Computed values

K3Mg2Ti2F13 [Immm, No. 71]
functional: r2SCAN+U
theoretical least direct gap: 2.09 eV

RbBi2IF6 [Cmmm, No. 65]
functional: HSE06 hybrid DFT
theoretical least direct gap: 4.61 eV

PdSnF8 [I4/mmm, No. 139]
functional: HSE06 hybrid DFT
theoretical least direct gap: 2.00 eV

BaSO4 [Cmcm, No. 63]
functional: DFT (PBE)
theoretical least direct gap: 5.70 eV

Li3CuO2 [Ibam, No. 72]
functional: HSE06 hybrid DFT
theoretical least direct gap: 3.14 eV

LiClO4 [I-4]
functional: HSE06 hybrid DFT
theoretical least direct gap: 8.35 eV
density: 1.82 g/cm³
experiment: LiClO4 (Pnma): density = 2.429 g/cm³

LiBO2 [Cmc21, No. 36]
functional: r2SCAN meta-GGA
theoretical least direct gap: 7.86 eV
experiment: LiBO2 (P21/c): optical gap = 7.56 eV (vacuum-UV transmission cutoff)

AgCuO [I4/mmm, No. 139], no spin
functional: HSE06 hybrid DFT
theoretical least direct gap: 2.36 eV
density: 6.34 g/cm³

KNa2CuO2 [I4mm]
functional: HSE06 hybrid DFT
theoretical least direct gap: 3.72 eV

Cs2PtP6 [P-31m, No. 162]
functional: HSE06 hybrid DFT
theoretical least direct gap: 0.99 eV

Co3Cr2F15 [C2/c]
functional: r2SCAN+U
theoretical least direct gap: 1.09 eV

zavaritskite (BiOF)
functional: DFT (PBEsol)
theoretical least direct gap: 3.17 eV
experiment: band gap = 3.4 eV

K2AuBi [Cmcm, No. 63]
functional: HSE06 hybrid DFT
theoretical least direct gap: 1.55 eV
density: 5.54 g/cm³

Hf2TiO6 [Pca21, No. 29], no spin
functional: HSE06 hybrid DFT
theoretical least direct gap: 4.51 eV
density: 8.79 g/cm³

NaTbO2 [C2, No. 5]
functional: r2SCAN meta-GGA
remark: 4f levels left out
theoretical least direct gap: 4.60 eV

Ca2CdN2 [I4/mmm, No. 139]
functional: HSE06 hybrid DFT
theoretical least direct gap: 1.73 eV

V2O5 [I213, No. 199]
functional: r2SCAN+U
theoretical least direct gap: 3.29 eV
experiment: V2O5 (Pmmn): smallest direct gap = 2.3 eV (powder, diffuse reflectance)

Rb3TaS4 [Pnma]
functional: HSE06 hybrid DFT
theoretical least direct gap: 3.85 eV
theoretical band gap with spin-orbit coupling: 3.83 eV
density: 3.52 g/cm³
energy above competing phases: -205 meV/atom

NaBiTc2O6 [R3]
functional: HSE06 hybrid DFT
theoretical least direct gap: 2.49 eV
density: 7.28 g/cm³

Al4SiP2S [I-42m, No. 121]
functional: HSE06+D3
theoretical least direct gap: 2.15 eV
density: 2.34 g/cm³
energy above competing phases: 74 meV/atom

NaCuO [P4/mmm, No. 123]
functional: HSE06 hybrid DFT
theoretical least direct gap: 2.77 eV

wolframite-type GaTaO4
functional: HSEsol
theoretical least direct gap: 5.42 eV
theoretical band gap with spin-orbit coupling: 5.21 eV
density: 8.40 g/cm³
energy above competing phases: -20 meV/atom
experiment: band gap = 4.61 eV (powder, diffuse reflectance)

Li3BO3 [R3c, No. 161]
functional: HSE06 hybrid DFT
theoretical least direct gap: 6.57 eV

ZnSi3C2N2 [P-4m2, No. 115]
functional: r2SCAN+rVV10
theoretical least direct gap: 2.40 eV

Ca3Ti2N6 [C2/m, No. 12]
functional: r2SCAN meta-GGA
theoretical least direct gap: 0.86 eV

KAl(OH)4 [I41/a, No. 88]
functional: r2SCAN meta-GGA
theoretical least direct gap: 5.75 eV

K3TaSe4 [I-43m, No. 217]
functional: HSE06 hybrid DFT
theoretical least direct gap: 2.82 eV

BiCuS2 [P-3m1]
functional: HSE06 hybrid DFT
theoretical least direct gap: 0.42 eV
experiment: BiCuS2 (Pnma): band gap = 1.65 eV

MgCo2O3 [C2/m]
functional: r2SCAN+U
theoretical least direct gap: 3.06 eV

matlockite-type CaIF [P4/nmm]
functional: HSE06 hybrid DFT
theoretical least direct gap: 5.31 eV

Hf4Nb2O13 [P1, No. 1]
functional: HSE06 hybrid DFT
theoretical least direct gap: 3.87 eV

ZnGaSbTe [R3m, No. 160]
functional: HSE06 hybrid DFT
theoretical least direct gap: 1.18 eV